DFT results

Within r2SCAN meta-GGA, InGa2As3 in P6_3mc (on the lattice of InGa2P3) is found to have an avg. NN distance r_NN of 2.397 Å and a mean bond length between the As site and its 4 nearest neighbours of 2.431 Å. Within r2SCAN meta-GGA, NbPd3 in P6_3/mmc is found to have an a of 5.509 Å, a c lattice constant of 4.656 Å, a calculated density of 11.18 g/cm³ and an avg. NN distance r_NN of 2.738 Å. Within HSEsol, MgScCu2 in Fm-3m is found to have a density of states within about 0.2 eV of the Fermi energy of 0.543 states/eV per atom, a Fermi velocity averaged over the Fermi surface of 6.129 10⁵ m/s, a Voigt–Reuss–Hill shear modulus of 38.65 GPa, a Hill Young's modulus E_H of 100.7 GPa, an elastic stiffness constant C11 of 119.3 GPa and an elastic stiffness constant C12 of 67.77 GPa. InAlBAs3 in Cm was studied in GGA-PBEsol, where its softest optical mode frequency at q = 0 (negative if unstable) equals 61.32 cm⁻¹, its κ_l,avg (300 K) equals 20.38 W/(m K) and its average lattice thermal conductivity of the isotopically pure crystal at room temperature equals 20.48 W/(m K). Within r2SCAN meta-GGA, NbAu in Pmma is found to have a formation enthalpy of -0.14 eV per atom. ordered Sn0.375Ge0.625 in Pmm2 was studied in r2SCAN meta-GGA, where its V/N equals 27.3 Å³ per atom. Experimentally, ZnO (P63mc) has a volume of 11.90 Å³/atom (293 K, diffraction). ZnO in P4_2/mmc was studied in r2SCAN meta-GGA, where its V/N equals 11.8 Å³ per atom. HfZrN2O in I4mm (+1% uniaxial strain along [110]) was studied in r2SCAN meta-GGA, where its a equals 4.018 Å, its c lattice constant equals 10.89 Å, its calculated density equals 5.926 g/cm³, its avg. NN distance r_NN equals 2.024 Å, its distance from hafnium to the closest atom in its first coordination shell equals 1.935 Å and its maximum first-shell Hf–neighbour separation r_max equals 2.143 Å. Within PET-OMat-S (machine-learned potential), MgRh5 in R32 (remark: without LO-TO splitting) is found to have an ω_max(Γ) of 295 cm⁻¹. Mg4Au4GaSn3 in P-43m was studied in r2SCAN meta-GGA, where its softest optical mode frequency at q = 0 (negative if unstable) equals 64.14 cm⁻¹. ZrVAl2 in P4/mmm (on the lattice of TiVAl2) was studied in GGA-PBEsol, where its ρ_c (phonon-limited, 300 K) equals 19.91 μΩ-cm, its λ_ep equals 0.498 and its electronic mean free path at room temperature equals 6.499 nm. TiNi5 in Cmmm was studied in GGA-PBEsol, where its density of states within about 0.2 eV of the Fermi energy equals 1.050 states/eV per atom, its Voigt–Reuss–Hill shear modulus equals 94.67 GPa, its Hill Young's modulus E_H equals 248.4 GPa, its Poisson's ratio (Hill) equals 0.312, its aggregate compressional wave velocity V_P equals 6.341 km/s and its v_t (polycrystal) equals 3.315 km/s. ordered K0.5Na0.5ZnP in P4mm was studied in PET-OMat-S (machine-learned potential) (remark: without LO-TO splitting), where its ω_max(Γ) equals 277 cm⁻¹. TiV2CN2 in I4mm was studied in PET-OMAD-S (machine-learned potential), where its bulk elastic modulus equals 272 GPa. Ta2Pt in I4/mmm was studied in r2SCAN meta-GGA, where its a equals 2.826 Å, its c lattice constant equals 12.69 Å, its calculated density equals 18.26 g/cm³ and its avg. NN distance r_NN equals 2.826 Å. SrTiGe in P4/nmm was studied in GGA-PBEsol, where its formation enthalpy equals -0.48 eV per atom. Zr3TaC2N2 in R-3m (-3% biaxial strain in the (0001) plane) was studied in HSE06 hybrid DFT, where its density of states within about 0.2 eV of the Fermi energy equals 0.241 states/eV per atom, its energy difference ΔE with respect to the unstrained lattice equals 37.89 meV per atom and its mean in-plane stress σ_∥ (positive = tensile) equals -17.99 GPa. CrGe in P2_13 (+0.5% biaxial strain in the (001) plane) was studied in MACE-MPA-0 (machine-learned potential), where its V/N equals 13.9 Å³ per atom. Measurements on Al2Se3 (Cc) find a band gap of 3.1 eV. Al2Se3 in Cc was studied in HSE06 hybrid DFT, where its calculated band-gap energy equals 2.90 eV. Within r2SCAN meta-GGA, TlHfS2Cl in P2_1/m is found to have an ε_s of 22.6. Within optB88-vdW, Ge2As2Te5 in P-3m1 is found to have a calculated band-gap energy of 0.32 eV. Within r2SCAN meta-GGA, PtMg2 in Fm-3m is found to have a V/N of 20.1 Å³ per atom. Ti3WAu2 in P4/mmm was studied in HISS, where its calculated band-gap energy equals 0.00 eV. Zr3PtRh2Zn3 in P-62m was studied in TM, where its density of states within about 0.2 eV of the Fermi energy equals 0.715 states/eV per atom. In the lab, CaCuO2 (P4/mmm) shows a = 3.853, c = 3.177 Å (powder). Within r2SCAN meta-GGA, CaCuO2 in P4/mmm is found to have an a of 3.833 Å, a c lattice constant of 3.164 Å, a calculated density of 4.844 g/cm³ and an avg. NN distance r_NN of 2.059 Å. Experimentally, unstrained CoSi (P213) has a highest zone-centre phonon of 420 cm⁻¹ (single crystal, infrared reflectivity). Within MACE-MPA-0 (machine-learned potential), epsilon-CoSi (-1.5% uniaxial strain along [111]) (remark: without LO-TO splitting) is found to have an ω_max(Γ) of 426 cm⁻¹. ordered MoS0.5Se0.5Te in Pm was studied in r2SCAN+rVV10, where its density of states within about 0.2 eV of the Fermi energy equals 0.219 states/eV per atom. Within r2SCAN meta-GGA, Zn5S4Se in I-4 is found to have a hole eff. mass (directional harmonic avg.) of 0.378 mₑ. CdCoOS in P4/nmm was studied in GGA-PBEsol, where its elastic stiffness constant C13 equals 52.69 GPa, its elastic stiffness constant C33 equals 76.91 GPa, its elastic stiffness constant C44 equals 0.64 GPa, its max. atomic spin moment m_s equals 0.687 Bohr magnetons and its Poisson's ratio (Hill) equals 0.414. Within GGA-PBEsol, NaLi2LaP2 in P-3m1 is found to have a softest optical mode frequency at q = 0 (negative if unstable) of 117.2 cm⁻¹. Measurements on Si0.5Ge0.5 (diamond-type random alloy, Fd-3m) find a highest zone-centre phonon of 490 cm⁻¹ (film, 300 K, Raman scattering). zinc-blende Si0.5Ge0.5 (+2.25% uniaxial strain along [110], other dimensions held) was studied in GGA-PBEsol (remark: without LO-TO splitting), where its ω_max(Γ) equals 402 cm⁻¹. Within HSE06 hybrid DFT, Ca2Pd3Si in R-3m is found to have a V/N of 18.4 Å³ per atom.